Simulation summary

Task: estimate the r²SCAN result for CaNi₂SiAs (I4mm).
Answer: resistivity from phonons at 300 K (in the basal plane) 33.49 μΩ cm, resistivity from phonons at 300 K (along c) 21.00 μΩ cm, electron-phonon coupling constant λ 0.443 and electrons' mean free path at 300 K 4.904 nm

Q: What does PBEsol give for V5MoSi2 (P-4m2) (remark: doubtful)?
A: The resistivity from phonons at 300 K (in the basal plane) is 145.8 μΩ cm, the resistivity from phonons at 300 K (along c) is 192.8 μΩ cm, the electron-phonon coupling constant λ is 1.296 and the electrons' mean free path at 300 K is 0.960 nm.

Q: What does r²SCAN give for MAX-phase V₂GaC?
A: The resistivity from phonons at 300 K (in the basal plane) is 17.71 μΩ cm, the resistivity from phonons at 300 K (along c) is 42.63 μΩ cm, the electron-phonon coupling constant λ is 0.324 and the electrons' mean free path at 300 K is 5.718 nm.

Task: estimate the r²SCAN result for ScHfC₂ (scandium hafnium carbide) (P6₃/mmc).
Answer: resistivity from phonons at 300 K (in the basal plane) 40.11 μΩ cm, resistivity from phonons at 300 K (along c) 14.80 μΩ cm, electron-phonon coupling constant λ 0.613 and electrons' mean free path at 300 K 4.877 nm

Q: What does r²SCAN give for the Y-Mo-Ru compound Y₃MoRu₄ (P4/mmm)?
A: The resistivity from phonons at 300 K (in the basal plane) is 17.33 μΩ cm, the resistivity from phonons at 300 K (along c) is 98.09 μΩ cm, the electron-phonon coupling constant λ is 0.536 and the electrons' mean free path at 300 K is 10.77 nm.

Q: What does r²SCAN give for Sc₃CuAl₃Ge₂ (scandium copper aluminum germanide) (P6̄2m)?
A: The resistivity from phonons at 300 K (in the basal plane) is 27.81 μΩ cm, the resistivity from phonons at 300 K (along c) is 42.54 μΩ cm, the electron-phonon coupling constant λ is 0.361 and the electrons' mean free path at 300 K is 6.250 nm.

Task: estimate the r²SCAN result for Zr₂C (zirconium carbide) (R3̄m).
Answer: resistivity from phonons at 300 K (in the basal plane) 21.05 μΩ cm, resistivity from phonons at 300 K (along c) 44.53 μΩ cm, electron-phonon coupling constant λ 0.363 and electrons' mean free path at 300 K 6.326 nm

Q: What does r²SCAN give for CaCdSi (calcium cadmium silicide) (P4/nmm) (remark: doubtful)?
A: The resistivity from phonons at 300 K (in the basal plane) is 64.60 μΩ cm, the resistivity from phonons at 300 K (along c) is 139.1 μΩ cm, the electron-phonon coupling constant λ is 0.209 and the electrons' mean free path at 300 K is 8.920 nm.

Task: estimate the r²SCAN result for Ti₃B₂ (titanium boride) (P4/mbm) (lattice fixed to that of V₃B₂).
Answer: resistivity from phonons at 300 K (in the basal plane) 33.72 μΩ cm, resistivity from phonons at 300 K (along c) 37.85 μΩ cm, electron-phonon coupling constant λ 0.719 and electrons' mean free path at 300 K 2.454 nm

Q: What does r²SCAN give for Zr₃C₂P (P6₃/mmc)?
A: The resistivity from phonons at 300 K (in the basal plane) is 16.54 μΩ cm, the resistivity from phonons at 300 K (along c) is 103.3 μΩ cm, the electron-phonon coupling constant λ is 0.327 and the electrons' mean free path at 300 K is 8.562 nm.

Task: estimate the r²SCAN result for ScY3Ag2 (P4/mmm) (on the lattice of LaY3Ag2).
Answer: resistivity from phonons at 300 K (in the basal plane) 46.01 μΩ cm, resistivity from phonons at 300 K (along c) 152.3 μΩ cm, electron-phonon coupling constant λ 0.541 and electrons' mean free path at 300 K 2.714 nm

Q: What does r²SCAN give for SrY₂P (strontium yttrium phosphide) (R3̄m)?
A: The resistivity from phonons at 300 K (in the basal plane) is 57.49 μΩ cm, the resistivity from phonons at 300 K (along c) is 207.2 μΩ cm, the electron-phonon coupling constant λ is 0.389 and the electrons' mean free path at 300 K is 3.639 nm.

Task: estimate the r²SCAN result for HfZrRh6 (P4/mmm).
Answer: resistivity from phonons at 300 K (in the basal plane) 11.52 μΩ cm, resistivity from phonons at 300 K (along c) 11.15 μΩ cm, electron-phonon coupling constant λ 0.329 and electrons' mean free path at 300 K 8.586 nm

Task: estimate the r²SCAN result for the Ca-Cu-Al compound CaCu₂Al (R3̄m).
Answer: resistivity from phonons at 300 K (in the basal plane) 4.890 μΩ cm, resistivity from phonons at 300 K (along c) 23.22 μΩ cm, electron-phonon coupling constant λ 0.281 and electrons' mean free path at 300 K 16.46 nm

Q: What does PBEsol give for the Ru-Al compound RuAl₃ (P3̄m1)?
A: The resistivity from phonons at 300 K (in the basal plane) is 16.08 μΩ cm, the resistivity from phonons at 300 K (along c) is 12.23 μΩ cm, the electron-phonon coupling constant λ is 0.715 and the electrons' mean free path at 300 K is 6.758 nm.

Task: estimate the r²SCAN result for the Ag-Cu compound AgCu₅ (R32) (lattice fixed to that of RhCu₅).
Answer: resistivity from phonons at 300 K (in the basal plane) 2.485 μΩ cm, resistivity from phonons at 300 K (along c) 2.716 μΩ cm, electron-phonon coupling constant λ 0.172 and electrons' mean free path at 300 K 31.92 nm

Q: What does PBEsol give for the Hf-Pt-Ag compound HfPtAg₂ (I4/mmm) (lattice fixed to that of HfPtPd₂)?
A: The resistivity from phonons at 300 K (in the basal plane) is 13.74 μΩ cm, the resistivity from phonons at 300 K (along c) is 32.23 μΩ cm, the electron-phonon coupling constant λ is 0.269 and the electrons' mean free path at 300 K is 12.31 nm.

Task: estimate the r²SCAN result for the Ni-Sn compound Ni₃Sn (I4/mmm).
Answer: resistivity from phonons at 300 K (in the basal plane) 9.577 μΩ cm, resistivity from phonons at 300 K (along c) 4.780 μΩ cm, electron-phonon coupling constant λ 0.146 and electrons' mean free path at 300 K 13.68 nm
When Ni3Sn (P63/mmc) is measured, the resistivity is 6.5 μΩ cm (single crystal, 300 K, resistivity with current along c).

Task: estimate the r²SCAN result for NiAl2 (P-3m1).
Answer: resistivity from phonons at 300 K (in the basal plane) 6.514 μΩ cm, resistivity from phonons at 300 K (along c) 6.312 μΩ cm, electron-phonon coupling constant λ 0.250 and electrons' mean free path at 300 K 16.39 nm

Q: What does PBEsol give for Sc₂S (scandium sulfide) (P6₃/mmc) (lattice fixed to that of Sc₂Se)?
A: The resistivity from phonons at 300 K (in the basal plane) is 83.59 μΩ cm, the resistivity from phonons at 300 K (along c) is 69.05 μΩ cm, the electron-phonon coupling constant λ is 0.533 and the electrons' mean free path at 300 K is 1.799 nm.

Q: What does r²SCAN give for Ti₂ReB₂ (titanium rhenium boride) (P4/mbm)?
A: The resistivity from phonons at 300 K (in the basal plane) is 18.87 μΩ cm, the resistivity from phonons at 300 K (along c) is 6.362 μΩ cm, the electron-phonon coupling constant λ is 0.202 and the electrons' mean free path at 300 K is 18.47 nm.

Q: What does r²SCAN give for ordered Hf₂Ge₀.₅Si₀.₅ (I422)?
A: The resistivity from phonons at 300 K (in the basal plane) is 35.81 μΩ cm, the resistivity from phonons at 300 K (along c) is 14.45 μΩ cm, the electron-phonon coupling constant λ is 0.297 and the electrons' mean free path at 300 K is 9.534 nm.

Task: estimate the r²SCAN result for the Ir-Cu compound IrCu (I4₁/amd).
Answer: resistivity from phonons at 300 K (in the basal plane) 17.09 μΩ cm, resistivity from phonons at 300 K (along c) 23.79 μΩ cm, electron-phonon coupling constant λ 0.353 and electrons' mean free path at 300 K 5.442 nm

Task: estimate the r²SCAN result for the Ta-Au compound TaAu (P4/mmm).
Answer: resistivity from phonons at 300 K (in the basal plane) 10.74 μΩ cm, resistivity from phonons at 300 K (along c) 17.88 μΩ cm, electron-phonon coupling constant λ 0.447 and electrons' mean free path at 300 K 7.317 nm